{"formula": "Ba5Sb2OTe", "sg": "P4/mmm, no. 123", "xc": "r2SCAN+rVV10", "mean atomic volume [Å³/atom]": 38}
{"formula": "Cu3SeF2", "sg": "Immm, no. 71", "xc": "PBEsol", "mean atomic volume [Å³/atom]": 13}
{"formula": "MnPb2", "sg": "I4/mcm, no. 140", "xc": "MACE-MPA-0 (machine-learned potential)", "mean atomic volume [Å³/atom]": 25}
{"formula": "IrPO4", "sg": "I41md, no. 109", "xc": "PBEsol", "mean atomic volume [Å³/atom]": 9}
{"formula": "Y2IrNi3", "sg": "R-3m, no. 166", "xc": "TM", "mean atomic volume [Å³/atom]": 16}
{"formula": "CaAuAgGe2", "sg": "I-4m2, no. 119", "xc": "PBEsol", "mean atomic volume [Å³/atom]": 20}
{"formula": "MgTiN2", "sg": "I41/amd", "xc": "PBEsol", "mean atomic volume [Å³/atom]": 10}
{"formula": "NiPtF6", "sg": "R-3, no. 148", "xc": "HSEsol", "mean atomic volume [Å³/atom]": 12, "experiment": "volume = 12.00 Å³/atom (diffraction)"}
{"formula": "rock-salt hafnium nitride", "sg": "Fm-3m, no. 225", "xc": "vdW-DF3-opt2", "mean atomic volume [Å³/atom]": 12, "experiment": "volume = 11.53 Å³/atom (diffraction)"}
{"formula": "CaYAgTe3", "sg": "Cmcm, no. 63", "xc": "r2SCAN+D3(BJ)-ATM", "mean atomic volume [Å³/atom]": 29}
{"formula": "CoNiGa2", "sg": "P4/mmm, no. 123", "xc": "r2SCAN", "mean atomic volume [Å³/atom]": 12}
{"formula": "iodine trichloride", "sg": "P-1, no. 2", "case": "under 2 GPa", "xc": "PBEsol+D3", "mean atomic volume [Å³/atom]": 24, "experiment": "ICl3 (P-1) at ambient pressure: volume = 30.47 Å³/atom (diffraction)"}
{"formula": "BeHgS2", "sg": "Pmc21, no. 26", "xc": "PET-MAD-S 1.6 (machine-learned potential)", "mean atomic volume [Å³/atom]": 19}
{"formula": "MgTiIrIn", "sg": "F-43m", "xc": "PET-OMat-S (machine-learned potential)", "mean atomic volume [Å³/atom]": 17}
{"formula": "AgCuCdSnSe2S2", "sg": "P1", "xc": "r2SCAN", "mean atomic volume [Å³/atom]": 24}
{"formula": "GeSiCSn", "sg": "Cc", "case": "at 2.5 GPa", "xc": "r2SCAN", "mean atomic volume [Å³/atom]": 17}